When MnS$_{2}$ in P6$_{3}$mc (-2.4% biaxial strain in the (0001) plane) is calculated with rev-vdW-DF2 (remark: doubtful), the energy relative to the unstrained cell is 4.074 meV/atom.

We ran SevenNet-0 (machine-learned potential) on FeCoAs in P-62m and found that its energy of formation is -0.15 eV per atom.

We ran DFT (PBEsol) on hexagonal SrNiO$_{3}$ in P6$_{3}$/mmc (at 6 GPa) and found that its onset of strong absorption (10 per μm) is 1.706 eV, its reflectance at 589 nm is 40.93 %, its refractive index at 589 nm is 3.882, its extinction coefficient at 589 nm is 1.565, its refractive index at 193 nm is 1.472 and its extinction coefficient at 193 nm is 1.219.

We ran r2SCAN meta-GGA on Ti3NbN in Pm-3m and found that its density of states within about 0.2 eV of the Fermi level is 0.540 states/eV per atom, its shear modulus (Hill average) is 86.74 GPa, its Young's modulus (Hill average) is 224.3 GPa, its elastic constant C11 is 263.6 GPa, its elastic constant C12 is 139.2 GPa and its elastic constant C44 is 108.4 GPa.

When Ba2ZnF6 in I4/mmm is calculated with HSE06 hybrid DFT, the theoretical band gap is 7.20 eV.

When CoTe$_{5}$ in Cmmm is calculated with DFT-LDA (remark: doubtful: it includes the strain energy of another functional's geometry), the energy of formation is 0.05 eV per atom.

When Ba2CoSeO6 in Fm-3m is calculated with PET-OMat-S (machine-learned potential), the shear modulus (Hill average) is 30.29 GPa, the Young's modulus (Hill average) is 84.12 GPa, the elastic constant C11 is 129.7 GPa, the elastic constant C12 is 124.0 GPa, the elastic constant C44 is 87.91 GPa and the Poisson's ratio (Hill average) is 0.389.

We ran r2SCAN+D3(BJ) on Sn3GeS4Se4 in P2/m and found that its hole mass (harmonic mean over directions) is 0.558 m_e.

When Cd$_{2}$Sn$_{2}$ZnSe$_{5}$ in R3m (at 4.5 GPa) is calculated with HSE06 hybrid DFT, the theoretical band gap is 0.00 eV.

When La$_{2}$GeBr$_{2}$ in P-3m1 is calculated with r2SCAN+D3(BJ) (remark: doubtful), the hole mass (harmonic mean over directions) is 0.964 m_e.

We ran HSE06 hybrid DFT on Ca$_{4}$Ti$_{3}$O$_{10}$ in I4/mmm and found that its theoretical smallest direct gap is 3.859 eV.

We ran SCAN on ilmenite-type CuVO$_{3}$ in R-3 and found that its energy of formation is -1.96 eV per atom.

We ran MACE-MPA-0 (machine-learned potential) on Mn$_{4}$FePtPd$_{4}$ in P4mm (remark: not the ground state; doubtful: it relaxed to a cell whose proportions differ from the given one's by over 8%) and found that its energy of formation is -0.17 eV per atom.

When YAgSe$_{2}$ in C2/m (on the lattice of YAgS2) is calculated with r2SCAN meta-GGA, the hole mass (harmonic mean over directions) is 0.388 m_e.

We ran SevenNet-l3i5 (machine-learned potential) on Cu2CoAl3 in P4/mmm (remark: doubtful: it relaxed to a cell whose proportions differ from the given one's by over 8%) and found that its lowest optical phonon at the zone centre (negative if imaginary) is 87.52 cm⁻¹.

When Na$_{2}$ZrSeO$_{6}$ in R-3 is calculated with DFT-LDA (remark: doubtful: it includes the strain energy of another functional's geometry), the energy of formation is -2.13 eV per atom.

We ran r2SCAN meta-GGA on BaPd$_{2}$Te$_{4}$ in P2$_{1}$/m and found that its energy of formation is -0.80 eV per atom.

When Li6PO5F in F-43m is calculated with HSE06 hybrid DFT, the onset of strong absorption (10 per μm) is 8.066 eV, the reflectance at 589 nm is 3.768 %, the refractive index at 589 nm is 1.482, the extinction coefficient at 589 nm is 0.000, the refractive index at 193 nm is 1.619 and the extinction coefficient at 193 nm is 0.000.

When Ti$_{2}$RhNiAg$_{2}$Al$_{2}$ in Fmm2 is calculated with HSE06 hybrid DFT (remark: doubtful: it includes the strain energy of another functional's geometry), the energy of formation is -0.36 eV per atom.

When tetragonal beta-Bi$_{2}$O$_{3}$ (+1% biaxial strain in the (001) plane, other dimensions held) is calculated with r2SCAN meta-GGA, the mean distance to the nearest neighbour is 2.122 Å, the shortest distance from O to its first shell of neighbours is 2.119 Å and the longest distance from O to its first shell of neighbours is 2.368 Å.

We ran DFT (PBEsol) on BaVCoP$_{2}$ in I-4m2 (at 6 GPa) and found that its volume is 17.2 Å³ per atom.

When C$_{14}$H$_{6}$Mn$_{2}$O$_{6}$ in P-1 (at 6 GPa) is calculated with HSE06+D3 (remark: doubtful), the mean electron mass is 4.68 electron masses.

When K2SrO2 in P-3m1 is calculated with DFT (PBEsol), the volume is 23.9 Å³ per atom.

We ran DFT-LDA on C$_{2}$H$_{6}$Cd in P2$_{1}$/c (at 6 GPa) and found that its volume is 7.3 Å³ per atom. Experimentally, C2H6Cd (P21/c) at ambient pressure has a volume of 11.16 Å³/atom (150 K, diffraction).

When NaAg$_{2}$VS$_{3}$Se in Cm is calculated with DFT (PBEsol), the bulk modulus is 18 GPa.

When Sc2CuC2 in C2/m (-3% uniaxial strain along [001], other dimensions held) is calculated with r2SCAN meta-GGA, the density of states within about 0.2 eV of the Fermi level is 0.349 states/eV per atom, the energy relative to the unstrained cell is 6.139 meV/atom and the uniaxial stress, positive in tension is -4.679 GPa.

We ran rVV10 on TaNb$_{2}$WSe$_{8}$ in Pmm2 and found that its volume is 22.6 Å³ per atom.

When orthorhombic Bi2Se3 in Pnma (-0.75% uniaxial strain along [010]) is calculated with DFT (PBEsol), the energy relative to the unstrained cell is 0.300 meV/atom and the uniaxial stress, positive in tension is -0.449 GPa.

When Pr$_{2}$CoCrO$_{6}$ in R-3 is calculated with r2SCAN meta-GGA (remark: doubtful: the cell isn't fully relaxed), the energy of formation is -2.78 eV per atom.

We ran DFT (PBEsol) on NdPd2Sn2 in I4/mmm and found that its volume is 22.2 Å³ per atom.

We ran EAM (force field) on gamma-TiAl in P4/mmm (+2.25% uniaxial strain along [110], other dimensions held) and found that its lowest optical phonon at the zone centre (negative if imaginary) is 139.2 cm⁻¹.

When Mg$_{2}$ScTiIr$_{2}$Zn$_{2}$ in P-4m2 (on the lattice of Mg2TiVIr2Zn2) is calculated with r2SCAN meta-GGA, the density of states within about 0.2 eV of the Fermi level is 0.562 states/eV per atom, the shear modulus (Hill average) is 62.50 GPa, the Young's modulus (Hill average) is 167.5 GPa, the elastic constant C11 is 290.7 GPa, the elastic constant C12 is 79.49 GPa and the elastic constant C13 is 154.6 GPa.